Cd3(CO3)(SeO3)(OH)2 (Pnma): theory against experiment

Volume
- calculated, DFT (r2SCAN): 11.91 Å³/atom
- calculated, r²SCAN+rVV10: 11.71 Å³/atom
- expt.: 11.92 Å³/atom (diffraction)